DFT results

| formula | symmetry | case | method | remark | result | experiment |
|---|---|---|---|---|---|---|
| Y-Pt-Pd compound Y₂Pt₃Pd₃ | Pmmm | silver at the platinum position (site 3 of 3), 1 in 12 | PBEsol | - | density of states within about 0.4 eV of the Fermi level 0.598 states/eV per atom | - |
| Cu₂Cr₃AsS₈ | R3̄m | neutral chromium vacancy defect, 28-atom cell, from the pure elements | SevenNet-l3i5 (machine-learned potential) | - | formation energy 3.5 eV | - |
| PtPS | P2₁3 | - | PET-MAD-S 1.6 (machine-learned potential) | - | formation energy -0.6 eV/atom | - |
| TaWMo₂Se₈ (tantalum tungsten molybdenum selenide) | Imm2 | gallium at the molybdenum position, 1 in 4 | MACE-MPA-0 (machine-learned potential) | doubtful: it includes the strain energy of another functional's geometry | substitution energy 2.9 eV | - |
| KSeO4 | P-1 | - | MACE-MPA-0 (machine-learned potential) | - | shear modulus (Hill average) 8.36 GPa; Young's modulus (Hill average) 21.46 GPa; highest zone-centre vibration of the computed cell 838.8 cm⁻¹; Poisson's ratio (Hill average) 0.283; longitudinal speed of sound in a polycrystal 3.177 km/s; transverse speed of sound in a polycrystal 1.746 km/s | - |
| SnH2F2 | P21 | sheet, 1 layer | HSEsol | - | ionization potential 6.8 eV | - |
| La2Rh2Au | Cmmm | (110) surface, 7.6 Å film | PBEsol | - | surface energy 1.2 J/m2 | - |
| La₃FeAl₃Si₂ (lanthanum iron aluminum silicide) | P31m | germanium at the silicon position, 1 in 6 | WC | doubtful: it includes the strain energy of another functional's geometry | substitution energy -0.3 eV | - |
| MgYAu4Al2 | R-3m | neutral Mg vacancy, 32-atom cell | HSE06 | - | density of states within about 0.4 eV of the Fermi level 0.290 states/eV per atom | - |
| 1T-TiS2 | P-3m1 | Cr substituting for Ti, 1 in 9 | r2SCAN | doubtful: it includes the strain energy of another functional's geometry | substitution energy 2.3 eV | - |
| ordered GeS₀.₅Se₀.₅ | Pmc2₁ | 2D sheet, 4 layers | PBE0@PBE | - | theoretical smallest direct gap 1.932 eV | bulk GeS0.5Se0.5 (alloy, Pnma): smallest direct gap 1.38 eV (polarised absorption and photoreflectance) |
| Fe-Co compound Fe₄Co | Fmmm | (010) surface plane, 5.9 Å film | HSE06 | - | magnetic moment 2.7 μB/atom | - |
| Co-Ni-Cu compound CoNi₄Cu₅ | C2/m | (110) surface plane, 10.1 Å film | r2SCAN | - | density of states within about 0.2 eV of the Fermi level 0.746 states/eV per atom; spin polarisation near the Fermi level -57.68 %; largest spin moment on one atom 2.095 μB | - |
| ordered AlP₀.₄Sb₀.₆ | Imm2 | - | HSE06 | - | formation energy -0.4 eV/atom | - |
| CoCl₃ (cobalt chloride) | P3̄1m | - | HSE06 | - | theoretical smallest direct gap 3.381 eV | - |
| hexagonal perovskite Ba₅Nb₄O₁₅ | - | palladium at the niobium position (3-fold site), 1 in 4 | PBEsol | - | substitution energy 9.9 eV | - |
| Ca2MgPt4Ge3 | C222 | Au substituting for Pt (site 2 of 3), 1 in 12 | vdW-DF3-opt1 | doubtful: the cells may differ in a second way, such as a distortion that only some of them made, so their differences needn't come from the stated change | density of states within about 0.4 eV of the Fermi level 0.505 states/eV per atom | - |
| Li6Nb2O7 | P-1 | P substituting for O (site 3 of 4), 7.14% P | r2SCAN | - | theoretical widest gap near the Fermi level 1.127 eV; theoretical gap between filled and empty levels 0.000 eV | - |
| Rh₃Te₈ (rhodium telluride) | R3̄ | bromine at the tellurium position (4-fold site), 1 in 24 | MVS | - | density of states within about 0.4 eV of the Fermi level 0.257 states/eV per atom | - |
| Zr₄CO | Pnc2 | neutral zirconium interstitial, 24-atom cell | PBEsol | - | density of states within about 0.4 eV of the Fermi level 0.637 states/eV per atom | - |
| PbCdSnTe₃ (lead cadmium tin telluride) | Imm2 | (100) surface plane, 4.4 Å film | r2SCAN | - | ionization potential 4.7 eV | - |
| Y5Ge3 | P63/mcm | Al substituting for Ge, 1 in 12 | LDA | doubtful: it includes the strain energy of another functional's geometry | substitution energy 1.6 eV | - |
| 6H-Ba₄Ta₂O₉ | P6₃/m | - | PBEsol | - | formation energy -3.1 eV/atom | - |
| Bi₃Se₄ (bismuth selenide) | R3̄m | - | rVV10 | - | density of states within about 0.4 eV of the Fermi level 0.412 states/eV per atom | - |
| GaS (gallium sulfide) | C2/m | - | GW (G0W0@r2SCAN) | - | theoretical widest gap near the Fermi level 3.074 eV; theoretical gap between filled and empty levels 3.074 eV | GaS (P63/mmc): band gap 2.5 eV |
| ordered Cd₀.₆Hg₀.₄Te | Cm | neutral tellurium vacancy defect (next to 3 Cd and 1 Hg), 30-atom cell, from the pure elements | MS-B86bl | doubtful: it includes the strain energy of another functional's geometry | formation energy 1.7 eV | - |
| LiScTi₂O₆ (lithium scandium titanium oxide) | Pmc2₁ | magnesium at the lithium position, 1 in 4 | HSE06 | - | theoretical widest gap near the Fermi level 4.408 eV; theoretical gap between filled and empty levels 0.000 eV; net spin moment of the cell 1 μB; largest spin moment on one atom 0.151 μB | - |
| Na2SrO2 | P-3m1 | - | r2SCAN | - | lattice constant a 3.752 Å; lattice constant c 6.166 Å | - |
| Hf₂V₂C₃ (hafnium vanadium carbide) | C2/m | (001) surface plane, 10.0 Å film | HSE06 | - | density of states within about 0.2 eV of the Fermi level 0.216 states/eV per atom; spin polarisation near the Fermi level 45.74 %; largest spin moment on one atom 1.177 μB | - |
| KCaBr₃ (potassium calcium bromide) | R3̄ | (101̄1) surface plane, 12.5 Å film | HSE06 | - | theoretical band gap 5.2 eV | - |
| In₃GaSeS₃ | Pm | silicon at the indium position (next to 1 In and 3 S), 1 in 12 | r2SCAN+rVV10 | - | substitution energy 1.7 eV | - |
| β-SeO₂ | - | copper at the selenium position (site 1 of 2), 1 in 16 | rVV10 | doubtful: the cell's symmetry or starting geometry may have kept it from a lower structure | net spin moment of the cell 3 μB; largest spin moment on one atom 0.960 μB | - |